1. CCrV<sub>3</sub> [C2/m]: OFR2 formation energy -0.30 eV/atom
2. Ti8BN7 [Fm-3m], no spin: r²SCAN formation energy -1.78 eV/atom
3. strontium digermanide [P-3m1]: r²SCAN formation energy -0.57 eV/atom
4. thortveitite-type calcium pyroarsenate [C2/m]: r²SCAN formation energy -2.26 eV/atom
5. ReSi<sub>24</sub>Ta<sub>11</sub> [C2]: r²SCAN formation energy -0.44 eV/atom
6. Co<sub>5</sub>Si<sub>3</sub>Zr [P6<sub>3</sub>/m]: r²SCAN formation energy -0.52 eV/atom
7. Ge<sub>2</sub>MnPd<sub>3</sub> [Pnma]: r²SCAN formation energy -0.47 eV/atom
8. lithium metathioborate [I-42d]: r²SCAN formation energy -0.92 eV/atom
9. GaLaO<sub>6</sub>Te [P-31c]: r2SCAN+rVV10 formation energy -2.30 eV/atom
10. N<sub>5</sub>Ti<sub>4</sub> [I4/m]: r2SCAN+rVV10 formation energy -1.80 eV/atom
11. Ba<sub>2</sub>BiInS<sub>5</sub> [Cmc2<sub>1</sub>]: r2SCAN+rVV10 formation energy -1.52 eV/atom
12. dititanium nitride [P-3m1], no spin: r2SCAN+rVV10 formation energy -1.48 eV/atom; vs experimental value: Ti2N (P42/mnm): formation enthalpy -397.4 kJ/mol (handbook value quoted as experimental)
13. Al7Ge8SbO28 [P1]: HSE formation energy -2.22 eV/atom
14. Ca4Fe9O17 [P1]: r2SCAN+U+rVV10 formation energy -2.14 eV/atom
15. CTiV<sub>3</sub> [Pnma]: r²SCAN formation energy -0.34 eV/atom
16. O<sub>24</sub>Pb<sub>7</sub>ZnZr<sub>8</sub> [P1]: B3LYP formation energy -2.71 eV/atom
17. Fe5AlSi4 [P4/mmm]: GGA-PBEsol formation energy -0.60 eV/atom
18. NaCo2B2 [I4/mmm]: r²SCAN formation energy 0.01 eV/atom
19. O<sub>7</sub>OsPr<sub>3</sub> [Cmcm]: HSE formation energy -2.72 eV/atom
20. Ag<sub>2</sub>GeHgSTe<sub>3</sub> [Cm]: HSE formation energy -0.21 eV/atom
21. BCaRu [P4/nmm]: r2SCAN+rVV10 formation energy -0.32 eV/atom
22. orthorhombic barium digermanide: HSE formation energy -0.57 eV/atom
23. Pt<sub>3</sub>Se<sub>4</sub> [R-3m]: r2SCAN+rVV10 formation energy -0.39 eV/atom
24. Y3IrO [Cmcm]: r²SCAN formation energy -1.68 eV/atom